GGA-PBE run on cubic potassium hexabromoplatinate (space group Fm-3m), under +2.4% shear between [110] and [001] (remark: doubtful: the differences between the cells may be largely numerical noise or rounding) finished: effective mass of electrons = 0.51 m₀
GGA-PBE run on tantala (space group Cmmm), [100] axis strained uniaxially by +1.5% (remark: doubtful) finished: effective mass of electrons = 0.41 m₀
MACE-MPA-0 (machine-learned potential) run on ZrTiN2O (space group Cm), +0.8% uniaxial strain along [100] finished: volume = 11 Å³/atom
optB88-vdW run on zinc-blende zirconium monocarbide (space group F-43m) finished: theoretical band gap = 0.5 eV
GGA-PBE run on InBC (space group P6_3/mmc) finished: theoretical band gap = 0.0 eV
GGA-PBE run on TiGeSi (space group F222), [001] axis strained uniaxially by -1% finished: maximum first-shell Ti–neighbour separation r_max = 2.850 Å, mean lateral strain ε_lat = 0.179 %
LDA run on InGaSSe, ultrathin sheet, +3% equibiaxial in-plane strain finished: mean nearest-neighbour (NN) spacing = 2.498 Å, z_max − z_min of the atomic positions = 4.856 Å, smallest first-neighbour distance of indium = 2.573 Å, maximum first-shell In–neighbour separation r_max = 2.587 Å
PBE0@PBE run on boron nitride (space group P6_3/mmc) finished: theoretical minimum direct energy gap = 5.639 eV [experiment: BN (hexagonal layered, P63/mmc): smallest direct gap 6.36 eV (film, 300 K, photocurrent excitation spectroscopy)]
GGA-PBE run on FeCo2CSn (space group P4/mmm), under +2.25% shear between [001] and [110] finished: net magnetization = 0.5 μ_B/atom
GGA-PBE run on GeSb2S4, ultrathin sheet (remark: doubtful: the gap is so narrow that the bands may be crossed or inverted) finished: theoretical minimum direct energy gap = 0.363 eV
r²SCAN run on Co6ZrSiGe5 (space group P-6m2) finished: density of states within about 0.4 eV of the Fermi energy = 0.576 states/eV per atom
GGA-PBE run on cubic strontium fluoride finished: volume = 17 Å³/atom [experiment: volume 16.26 Å³/atom (diffraction)]
HSE06@PBE run on MgH4ZnO4 (space group P2/m), +1.2% biaxial strain in the (100) plane finished: theoretical band gap = 5.0 eV
LDA run on In4PAsSb2 (space group Ama2) finished: volume = 30 Å³/atom
PBE+D3(BJ) run on VMo3SeTe7, ultrathin sheet finished: mean nearest-neighbour (NN) spacing = 2.689 Å, z_max − z_min of the atomic positions = 10.54 Å, a = 3.385 Å, b = 6.248 Å, V-site bond length averaged over the 8 nearest neighbours = 2.729 Å
GGA-PBEsol run on Ni6GaAl (space group P4/mmm), +3% (001) biaxial strain finished: density of states within about 0.2 eV of the Fermi energy = 0.977 states/eV per atom, spin polarization P close to the Fermi level = -36.70 %, highest spin magnetic moment among all atomic sites = 0.243 μ_B, total energy per atom referenced to zero strain = 11.35 meV per atom, average of the two in-plane principal stresses (tension taken as positive) = 4.994 GPa
r²SCAN+D3(BJ) run on LiCuS (space group F-43m) finished: elastic stiffness constant C44 = 53.97 GPa
GGA-PBEsol run on B11 TiAg finished: ΔE_f = -0.1 eV atom⁻¹ [experiment: formation enthalpy -3.199 kJ/mol, or -0.01658 eV/atom (powder, direct synthesis calorimetry)]
GGA-PBEsol run on Cs3LuBr6 (space group Fm-3m) finished: effective mass of electrons = 0.37 m₀
GGA-PBEsol run on TaNbCN (space group P3m1), +2.4% biaxial strain in (11-20), no Poisson relaxation finished: mean nearest-neighbour (NN) spacing = 2.061 Å, smallest first-neighbour distance of niobium = 2.078 Å, maximum first-shell Nb–neighbour separation r_max = 2.134 Å
GGA-PBEsol run on FeCrSi2 (space group P2_1), [100] axis strained uniaxially by -1.5% finished: volume = 11 Å³/atom
GGA-PBEsol run on Ag2Bi (space group P6/mmm) finished: ΔE_f = 0.2 eV atom⁻¹
GW (G₀W₀@PBE) run on zinc-blende ZnSe (space group F-43m) finished: theoretical band gap = 2.4 eV [experiment: band gap 2.7 eV (zincblende, 298 K)]
GGA-PBE run on In3GaAs2P2 (space group R3m) finished: volume = 27 Å³/atom